Computed values

With PET-OMat-S (machine-learned potential), we obtain for indium gallium arsenide (InGa2As3) (I-4m2) a shear modulus (Hill average) of 31.15 GPa, a Young's modulus (Hill average) of 78.64 GPa, an elastic constant C11 of 103.3 GPa, an elastic constant C12 of 22.17 GPa, an elastic constant C13 of 40.56 GPa and an elastic constant C33 of 83.07 GPa.
With PET-OMAD-S (machine-learned potential), we obtain for Ga4AsN3 (P-43m) a shear modulus (Hill average) of 68.04 GPa, a Young's modulus (Hill average) of 174.3 GPa, an elastic constant C11 of 193.8 GPa, an elastic constant C12 of 102.1 GPa and an elastic constant C44 of 88.62 GPa.
With PET-MAD-S 1.6 (machine-learned potential), we obtain for HfRuC (P-62m) a shear modulus (Hill average) of 136.0 GPa, a Young's modulus (Hill average) of 344.2 GPa, an elastic constant C11 of 434.5 GPa, an elastic constant C12 of 161.2 GPa, an elastic constant C13 of 150.2 GPa and an elastic constant C33 of 414.1 GPa.
With PET-OMat-S (machine-learned potential), we obtain for zirconium boride (ZrB2) (P6/mmm) (lattice parameters set to TaB2 values) a shear modulus (Hill average) of 294.8 GPa, a Young's modulus (Hill average) of 691.7 GPa, an elastic constant C11 of 704.1 GPa, an elastic constant C12 of 102.9 GPa, an elastic constant C13 of 233.0 GPa and an elastic constant C33 of 633.5 GPa. When unstrained ZrB2 (P6/mmm) is measured, the shear modulus is 231.7 GPa (single crystal, 300 K, rectangular parallelepiped resonance), the Young's modulus is 450 GPa (ceramic), the C11 is 567.8 GPa (single crystal, 300 K), the C12 is 56.9 GPa (single crystal, 300 K) and the C33 is 436.1 GPa (single crystal, 300 K). When unstrained ZrB2 (hexagonal, P6/mmm) is measured, the C13 is 121 GPa.